DFT results

Within PET-MAD-S 1.6 (machine-learned potential), Ti₃Cu₃S₈ [R-3m, #166] is found to have a bulk modulus B_0 of 91 GPa.
Within r2SCAN, CuGe2P3 [Cc] is found to have an average volume per atom of 19.1 Å3/atom.
Within SevenNet-0 (machine-learned potential), MgAgO₂ [Cmmm, #65] is found to have a G_Hill of 31.03 GPa, a Young's modulus (Voigt–Reuss–Hill average) of 84.44 GPa, a Poisson's ratio ν_H in the Hill approximation of 0.361, a polycrystalline longitudinal sound velocity of 5.106 km s⁻¹, a S-wave velocity of the polycrystalline material of 2.384 km s⁻¹ and a Debye temperature from elastic constants of 344.5 K.
Neutral H at an interstitial site (Hᵢ) in Ti₂TaAl₉ [Fmmm, #69] (supercell size: 36 atoms) was studied in PBEsol, where its electronic density of states near the Fermi level (within about 0.4 eV) equals 0.319 states/eV per atom.
The (110) surface of hafnium digermanide (HfGe₂) [Cmcm, #63] (11.0 Å thick film) was studied in r2SCAN, where its surface formation energy equals 1.58 J/m2.
The neutral O vacancy (V_O) (site 8 of 8) in Mg₃Ga₂GeO₈ [Cm, #8] (supercell size: 28 atoms) was studied in DSH (remark: doubtful), where its calculated largest energy gap near the Fermi level equals 2.454 eV.
A neutral Au vacancy (site 3 of 4) in Au4InSi [P-1] (36-atom cell, from the pure elements) was studied in AM05 (remark: doubtful: it includes the strain energy of another functional's geometry), where its E_form equals 0.49 eV.
The (11-20) surface of AcTlSe₂ [R-3m, #166] (4.5 Å thick film) was studied in r2SCAN, where its VBM depth below vacuum equals 4.80 eV.
The (110) surface of HfTiMoNi [F-43m] (6.6 Å film) was studied in PBEsol, where its E_vac − E_F equals 4.41 eV.
Within r²SCAN+D3(BJ), a sheet of IrSF [P3m1] (4 layers) (remark: doubtful: the smearing may have much effect on the result) is found to have a VBM depth below vacuum of 3.91 eV.
The (100) surface of Cu₂SiS₃ [Cmc2₁, #36] (5.4 Å thick film) was studied in HSEsol, where its calculated E_g (direct) equals 3.139 eV. As measured, bulk Cu2SiS3 (Cc) has a band gap of 2.56 eV (powder).
Within r²SCAN+D3(BJ), a neutral P antisite on the N site (P_N) (next to 3 Al and 1 Ga) in GaAl₆N₃P₄ [R3m, #160] (42-atom cell, chemical potentials of the pure elements) is found to have an E_form of -0.12 eV.
Within optPBE-vdW, NbFeIrAl [F-43m, #216] is found to have a magnetic moment of 0.24 μB/atom.
Within LDA, Mg4TeSe3 [Pm-3m] is found to have a 50th-percentile optical transition energy of 4.967 eV.
Within HSE12s, an Ir substitutional on Rh (Ir_Rh) in Sc₄Rh₂CoZn [R-3m, #166] (1/8 substitution) is found to have an electronic density of states near the Fermi level (within about 0.4 eV) of 0.407 states/eV per atom.
Within r2SCAN, the (010) surface of Ag₂NiGaF₈ [Cmmm, #65] (11.1 Å thick film) is found to have a calculated band gap E_g of 0.00 eV.
Within HSE03, a (101) film of YNi₂Cu₄ (ca. 8 Å thick, in the ordered crystal's own setting) is found to have an E_vac − E_F of 4.45 eV.
The (100) surface of D022 VAl3 [I4/mmm] (7.5 Å film) was studied in r2SCAN (remark: doubtful), where its E_vac − E_F equals 4.54 eV.
Within HSE03, KPbBi [P63mc] is found to have a calculated band gap E_g of 0.29 eV.
BaSi₄O₉ [P-6c2, #188] was studied in DSH, where its calculated largest energy gap near the Fermi level equals 8.369 eV and its calculated energy of the lowest unoccupied state relative to the highest occupied state equals 8.369 eV.
Within r2SCAN, the neutral Si vacancy (V_Si) (8-fold site) in SrRh₄Si₃ [P4/mmm, #123] (32-atom cell, chemical potentials of the pure elements) is found to have an E_form of 5.01 eV.
Within MGGAC, the (101) surface of Sc5RhIn4 [P4/mmm] (12.5 Å film) (remark: doubtful) is found to have a magnetic moment of 0.06 μB/atom.
The (10-10) surface of Sc2MnRh3 [P-3m1] (11.5 Å film) was studied in HSE06, where its E_vac − E_F equals 3.48 eV.
Within r2SCAN, HfTi₂N₃ [C2/m, #12] is found to have an electronic density of states near the Fermi level (within about 0.4 eV) of 0.385 states/eV per atom.
Within r²SCAN+SOC, Ti3Ir2Ge3 [P-62m] is found to have an electronic density of states near the Fermi level (within about 0.2 eV) of 0.699 states/eV per atom.
V₇WMo₄Pd₄ [I4mm, #107] was studied in r²SCAN+SOC (remark: doubtful: it includes the strain energy of another functional's geometry), where its energy relative to the composition-weighted average of V₂MoPd and W₂MoPd in their P4/nmm forms equals -30.95 meV atom⁻¹.
Within LDA, CaAg₂ [Imma, #74] is found to have an electronic density of states near the Fermi level (within about 0.4 eV) of 0.413 states/eV per atom.
Within r2SCAN, the (110) surface of Nb₅Mo₄Cu [P4/mmm, #123] (9.1 Å thick film) is found to have an electronic density of states near the Fermi level (within about 0.2 eV) of 0.901 states/eV per atom.
The (100) surface of SrAuCuSi2 [I-4m2] (4.2 Å film) was studied in vdW-DF3-opt2, where its electronic density of states near the Fermi level (within about 0.2 eV) equals 0.552 states/eV per atom.
The (001) surface of Pd₇InSb₂As₂ [C2/m, #12] (15.1 Å thick film) was studied in PBEsol, where its E_vac − E_F equals 4.68 eV.
Within PET-OMat-S (machine-learned potential), a Ru substitutional on Rh (Ru_Rh) in HfRh₂Ga [I4/mmm, #139] (1/16 substitution) is found to have a substitution energy of 0.55 eV.
Within HSE06, Sr2IrAuIn4 [Amm2] is found to have a calculated band gap E_g of 0.00 eV.